Calculated properties

At the r2SCAN+rVV10 level, Y2TeS (R3m) shows an incompressibility of 82 GPa.

At the DFT (r2SCAN) level, SrNiO3 (Pm-3m) shows an incompressibility of 158 GPa.

According to DFT (r2SCAN), GdPt3 (Pm-3m) has an incompressibility of 181 GPa.

At the DFT (r2SCAN) level, Nb13In3 (Fm-3) shows an incompressibility of 165 GPa.

According to DFT (r2SCAN), CuIn2PS2 (I-4m2) has an incompressibility of 71 GPa.

At the r2SCAN+U level, NiFeO(PO4) (Pnma) shows an incompressibility of 153 GPa.

Experimentally, WB (I41/amd) has a bulk modulus of 381 GPa (powder, radial X-ray diffraction in a diamond anvil cell to 36 GPa). At the DFT (PBEsol) level, alpha-WB (I41/amd) shows an incompressibility of 362 GPa.

According to DFT (r2SCAN), Ga2TeSe2 (Cc) has an incompressibility of 34 GPa.

At the r2SCAN+rVV10 level, Rb2Sn2S3 (I213) shows an incompressibility of 15 GPa.

At the r2SCAN+rVV10 level, YScZn (Pnma) shows an incompressibility of 64 GPa.

According to DFT (r2SCAN), Li5MoO5 (C2/m) has an incompressibility of 111 GPa.

According to r2SCAN+U, BaCuCdF7 (P21/c) has an incompressibility of 63 GPa.

At the DFT (r2SCAN) level, Sc6Ni2Cd (Immm) shows an incompressibility of 74 GPa.

At the r2SCAN+U level, Ni5O6 (C2/m) shows an incompressibility of 165 GPa.

At the DFT (PBEsol) level, Co3InSn2 (P6/mmm) shows an incompressibility of 140 GPa.

At the DFT (r2SCAN) level, MgAl2S4 (Pnma) shows an incompressibility of 71 GPa.